intermetallic NbRuNiAl (No. 216)
functional: HISS
calculated electronic band gap: 0.00 eV

intermetallic MgSc2Hf(11-20) slab (No. 166), d_slab = 11.1 Å
functional: DFT (r2SCAN)
calculated electronic band gap: 0.00 eV

Rh3Cu7 (C2/m), (110) surface, 3.5 Å film
functional: HISS
calculated electronic band gap: 0.00 eV

Ti6CON (No. 102)
functional: HSE12s
calculated electronic band gap: 0.00 eV

VRh (Cmmm), (100) surface, 11.5 Å film
functional: HISS
calculated electronic band gap: 0.00 eV

ordered KNi2Te0.5Se1.5 (No. 38)
functional: hybrid DFT (HSE06)
calculated electronic band gap: 0.00 eV

HfO2 (hafnium oxide) (No. 31), (100) slab, d_slab = 5.1 Å
functional: HSE12s
calculated electronic band gap: 4.31 eV
measured: bulk HfO2 (monoclinic, P21/c): band gap = 5.31 eV (powder, 300 K, diffuse reflectance)

Mo2CoNiSi2 (R3m)
functional: DFT (PBEsol)
calculated electronic band gap: 0.00 eV

intermetallic Fe3Pt2, (001) surface slab, thickness ≈ 9 Å, indexed as {100} in the underlying cubic cell
functional: DFT (r2SCAN)
calculated electronic band gap: 0.00 eV

KLiS (potassium lithium sulfide), (100) surface slab, ≈13-Å-thick layer
functional: DFT (PBEsol)
calculated electronic band gap: 2.54 eV

K2Li2ThS4 (potassium lithium thorium sulfide) (No. 12), (010) slab, d_slab = 4.1 Å
functional: HISS
calculated electronic band gap: 4.01 eV

Hg3SSe2 (Cmc21), (100) surface, 12.8 Å film
functional: hybrid DFT (HSE06)
calculated electronic band gap: 1.17 eV

CsMnBr3 (P63/mmc), (10-10) surface, 6.5 Å film
functional: DFT (PBEsol)
remark: not the ground state
calculated electronic band gap: 1.02 eV

ordered PbS0.8Se0.2(110) slab (No. 87), d_slab = 13.3 Å
functional: HSE12
calculated electronic band gap: 1.97 eV

ZrTe2 (zirconium telluride) (No. 12), (010) slab, d_slab = 11.6 Å
functional: optB88-vdW
calculated electronic band gap: 0.00 eV

KNa2Sb (potassium sodium antimonide), (110) surface slab, thickness ≈ 8 Å, In substituted for the outermost Na
functional: HISS+SOC
calculated electronic band gap: 0.00 eV

TaSeTe (No. 156), two-dimensional structure, 1-layer
functional: r2SCAN+D3(BJ)
calculated electronic band gap: 0.00 eV

intermetallic Sc8Ta(001) slab (No. 139), d_slab = 6.7 Å
functional: HSE03
calculated electronic band gap: 0.00 eV

Rb2Cd2SSe2 (C2/m)
functional: HISS
calculated electronic band gap: 2.64 eV

intermetallic Zr2NbAu(110) slab (No. 123), d_slab = 4.8 Å
functional: DFT (PBEsol)
calculated electronic band gap: 0.00 eV

Zr2Sn3S7Se3 (No. 8)
functional: HISS
calculated electronic band gap: 1.83 eV

CSi7(100) slab (No. 12), d_slab = 7.5 Å
functional: hybrid DFT (HSE06)
calculated electronic band gap: 0.00 eV

intermetallic RuNi3Al4(110) slab (No. 123), d_slab = 6.2 Å
functional: N12
calculated electronic band gap: 0.00 eV

intermetallic NbRh(101) slab (No. 123), d_slab = 4.6 Å
functional: hybrid DFT (HSE06)
calculated electronic band gap: 0.00 eV
measured: bulk NbRh (L1_0, P4/mmm): band gap = 0 eV (a metal, no gap)